First-principles data

With LDA, we obtain for IrMn6Ni in P4/mmm, no. 123 a magnetic moment of 0.00 μB/atom. Calculations on Rb3Bi2 in C2/c with PBEsol yield a density of states within about 0.2 eV of the Fermi level of 0.942 states/eV per atom. With r2SCAN, we obtain for karrooite (magnesium dititanate) in Cmcm, no. 63 a hole mass (harmonic mean over directions) of 1.076 m_e. With LDA, we obtain for a sheet of SnPtSe4 (+1% biaxial strain in its plane) an ionization potential of 5.70 eV. Calculations on zirconium silicate in P2/c, no. 13 (at 3 GPa) with PBE yield a lattice constant a of 5.304 Å, a lattice constant b of 5.375 Å, a lattice constant c of 5.350 Å, a density of 4.490 g/cm³, a mean distance to the nearest neighbour of 1.820 Å and a shortest distance from O to its first shell of neighbours of 1.772 Å. As measured, ZrSiO4 (zircon, I41/amd) at ambient pressure has a density of 4.5 g/cm³ (approximate theoretical density). With PBE, we obtain for LiNbO3-type zinc metatitanate in R3c, no. 161 (remark: doubtful: it includes the strain energy of another functional's geometry) an energy relative to the C2/m structure of -46.93 meV/atom. Calculations on β-Ge3N4 in P63/m (+0.5% biaxial strain in the (0001) plane) with LAK yield a calculated smallest direct gap of 2.458 eV. With r2SCAN, we obtain for barium metaplumbate in Imma, no. 74 a volume of 15.9 Å³/atom. Measurements on BaPbO3 (Imma) find a volume of 15.44 Å³/atom (diffraction). Calculations on LaAu3SiAl in P2/m with PBE yield a lattice constant a of 5.403 Å, a lattice constant b of 4.465 Å, a lattice constant c of 5.621 Å, a density of 10.83 g/cm³, a mean distance to the nearest neighbour of 2.790 Å and a β of the conventional cell of 117.4 °. Calculations on GaBNP in P-6m2 (+1% biaxial strain in the (0001) plane, other dimensions held) with PBE+D3(BJ) yield a mean distance to the nearest neighbour of 1.866 Å, a shortest distance from B to its first shell of neighbours of 1.866 Å and a longest distance from B to its first shell of neighbours of 1.866 Å. Calculations on RhRu11 in Amm2, no. 38 (-1.2% biaxial strain in the (010) plane) with r2SCAN yield a volume of 13.3 Å³/atom. Calculations on titanium carbide in P6_3mc, no. 186 with PBE yield a density of states within about 0.2 eV of the Fermi level of 0.124 states/eV per atom.